Computed values

With r²SCAN, we obtain for CsZnTlF4 (I4mm) (+2% [001] uniaxial strain) an E(ε) − E(0) of 0.755 meV/atom and a uniaxial stress (tension positive) of 0.637 GPa. Calculations on Ti2CoIr3 (R-3m) with MS-PBEl yield a calculated VBM–CBM gap of 0.00 eV. Calculations on Cu2Ga2Se3S (C2) with PET-OMat-S (machine-learned potential) yield a G_Hill of 29.22 GPa, a Hill Young's modulus EH of 75.98 GPa, a highest Gamma-point phonon wavenumber of the calculated cell of 304.0 1/cm, a CuGaSe2–CuGaS2 mixing energy (I-42d endmembers as reference) of 3.796 meV/atom, a Poisson's ratio νH in the Hill approximation of 0.300 and a vL (polycrystal) of 4.466 km s⁻¹. With r²SCAN, we obtain for Ru3PtNi2 (P3m1) a mean density of states in a window of roughly ±0.2 eV centred on EF of 1.007 states/eV per atom, a spin polarization P close to the Fermi level of -42.52 %, a G_Hill of 117.5 GPa, a Hill Young's modulus EH of 307.2 GPa, a c11 of 470.2 GPa and a c12 of 181.1 GPa. Calculations on CuGePS (R3m) with PET-OMAD-S (machine-learned potential) yield a ΔEf of -0.26 eV/atom. Calculations on Ag4SiGeO6 (Cm) with r²SCAN yield a mean distance between the O site and its first-shell neighbors of 1.987 Å. With r²SCAN, we obtain for CdAlInGeSbAs3 (P1) a D_calc of 5.204 g/cm³, a mean distance to the closest neighbouring atom of 2.522 Å, a cell length a of 6.047 Å, a b-axis lattice constant of 6.056 Å, a unit-cell edge length c of 7.221 Å and an average distance from In to its 4 nearest neighbors of 2.690 Å. Calculations on MoSi5Ge6 (P3m1) with PBEsol (remark: without LO-TO splitting) yield a top zone-centre optical mode of 398 1/cm. With WC, we obtain for Ta2O5 (Cmmm) (biaxial ε∥ = +3.6%, (100) plane) a calculated VBM–CBM gap of 2.11 eV. When unstrained Ta2O5 (phase not stated) is measured, the band gap is 4.2 eV (300 K). Calculations on BaTiNb2O8 (P-3m1) (-1.5% [11-20] uniaxial strain) with rev-vdW-DF2 yield an E(ε) − E(0) of 0.909 meV/atom and a uniaxial stress (tension positive) of -1.125 GPa. With LAK, we obtain for KRhTe2 (P-3m1) a calculated minimum direct energy gap of 1.238 eV. With PET-OMat-S (machine-learned potential), we obtain for RhNiCuGa (F-43m) an average volume per atom of 12.6 Å3/atom. Calculations on AgAl5 (Pmmm) with PBEsol yield an average volume per atom of 16.3 Å3/atom. With HSE06, we obtain for Ag2O3 (Fdd2) an average volume per atom of 12.7 Å3/atom. When Ag2O3 (Fdd2) is measured, the volume is 12.36 Å³/atom (diffraction). With PET-MAD-S 1.6 (machine-learned potential), we obtain for CsTl2BiF6 (R3) a softest optical mode frequency at q = 0 (negative if unstable) of 46.09 1/cm. With rev-vdW-DF2, we obtain for Sn4Se5S3 (Cm) a SnS2–SnSe2 mixing energy (Fd-3m endmembers as reference) of 4.319 meV/atom.